PET-OMAD-S (machine-learned potential) predicts that BiCuSeO [P4/nmm] (-0.75% biaxial strain in the (001) plane) has a cell volume per atom of 16.8 Å³/atom.
DFT-r2SCAN predicts that Rb3AuI2 [Immm, no. 71] has a cell volume per atom of 48.1 Å³/atom.
PET-OMAD-S (machine-learned potential) gives MgZnS2 [I4_1/amd, no. 141] a cell volume per atom of 16.6 Å³/atom.
PET-OMat-S (machine-learned potential) predicts that Ba2LiAuAs2 [P-6m2, no. 187] (-2% biaxial strain parallel to (10-10)) has a cell volume per atom of 27.2 Å³/atom.
r2SCAN+D4 predicts that zircon-type LuPO4 [I41/amd] (+1.5% uniaxial strain along [001]) has a cell volume per atom of 11.4 Å³/atom. In the lab, unstrained LuPO4 (I41/amd) shows a volume of 11.40 Å³/atom (diffraction).
DFT (LDA) gives BiPTe2I2 [Pm] a cell volume per atom of 33.0 Å³/atom.
DFT-r2SCAN predicts that CuAgZn2 [Fm-3m, no. 225] has a cell volume per atom of 14.0 Å³/atom.
DFT-PBEsol predicts that Be4Zn4S5Se3 [P3m1] has a cell volume per atom of 17.7 Å³/atom.
MACE-MPA-0 (machine-learned potential) predicts that Ti3S [Cmcm, no. 63] has a cell volume per atom of 15.3 Å³/atom.
DFT (LDA) gives CaInGe [P6_3/mmc, no. 194] a cell volume per atom of 22.2 Å³/atom.
PET-OMat-S (machine-learned potential) gives K3AgBr3I [Cm] a cell volume per atom of 38.0 Å³/atom.
Stillinger-Weber (force field) predicts that Hg2ZnSe3 [Imm2, no. 44] has a cell volume per atom of 26.2 Å³/atom.
DFT (LDA) gives Lu2IrNi3 [R-3m, no. 166] a cell volume per atom of 14.4 Å³/atom.
DFT-PBEsol gives Cd2SSe [I-42d] a cell volume per atom of 26.3 Å³/atom.
r2SCAN+D4 gives AgCuF6 [R-3, no. 148] (+2.4% biaxial strain parallel to (11-20)) a cell volume per atom of 12.6 Å³/atom.
GFN1-xTB (tight binding) predicts that CoSi2 [I4/mcm] has a cell volume per atom of 13.1 Å³/atom. As measured, CoSi2 (Fm-3m) has a volume of 12.87 Å³/atom (diffraction).
PET-OMat-S (machine-learned potential) gives Ag2CdI4 [I-42m] a cell volume per atom of 40.5 Å³/atom.
SevenNet-l3i5 (machine-learned potential) gives Ca3NbO4 [P2/c, no. 13] a cell volume per atom of 13.1 Å³/atom.
DFT-PBEsol predicts that L12 ZrRh3 has a cell volume per atom of 14.9 Å³/atom. As measured, it has a volume of 15.14 Å³/atom (diffraction).
DFT-r2SCAN predicts that Al6N5P [P31m, no. 157] (-2.4% biaxial strain parallel to (0001)) has a cell volume per atom of 11.3 Å³/atom.
DFT-r2SCAN gives Pb3Sn2S2Se3 [R3m] (-1% biaxial strain in the (11-20) plane) a cell volume per atom of 27.3 Å³/atom.
PET-MAD-S 1.6 (machine-learned potential) predicts that Mg2NaInSe4 [Cm] has a cell volume per atom of 28.1 Å³/atom.
DFT-PBEsol gives MgAl2Se2S2 [P2, no. 3] a cell volume per atom of 23.1 Å³/atom.
DFT-PBEsol gives Ru3RhSn8 [P422, no. 89] (+2% biaxial strain parallel to (100)) a cell volume per atom of 19.8 Å³/atom.